Calculated properties

phenacite-type lithium molybdate; r²SCAN; enthalpy of formation -2.32 eV per atom [measured: formation enthalpy = -363.36 kcal/mol, or -2.251 eV/atom (298 K)]
Mg2PdN2 [Cmc21]; HSEsol; enthalpy of formation -0.40 eV per atom
PtAl [I4/m]; r²SCAN; enthalpy of formation -0.80 eV per atom [measured: PtAl (P213): formation enthalpy = -199.9 kJ/mol, or -1.036 eV/atom (quoted from the de Boer and Pretorius compilations)]
strontium molybdate(IV) [P2_1/m]; r²SCAN+U; enthalpy of formation -2.64 eV per atom [measured: SrMoO3 (Pm-3m): formation enthalpy = -1280 kJ/mol]
Th2SbTe [P4/mmm]; r²SCAN; enthalpy of formation -1.11 eV per atom
CsMnCl4 [R-3]; PBE+U; enthalpy of formation -1.60 eV per atom
lithium iron(III) oxide [Pnnm]; HSE06; enthalpy of formation -1.84 eV per atom [measured: LiFeO2 (cubic, Fm-3m): formation enthalpy = -769 kJ/mol, or -1.993 eV/atom (298 K)]
Mn2FeMoO6 [P1]; r²SCAN+U; enthalpy of formation -1.89 eV per atom
HfZrCuP2 [P-3m1]; r²SCAN; enthalpy of formation -1.07 eV per atom
HoCo2Ge2 [I4/mmm]; PBE; enthalpy of formation -0.60 eV per atom
LuAg2Al [Fm-3m]; r²SCAN; enthalpy of formation -0.31 eV per atom
KMn2AsTe [I4mm]; r²SCAN+rVV10; enthalpy of formation -0.75 eV per atom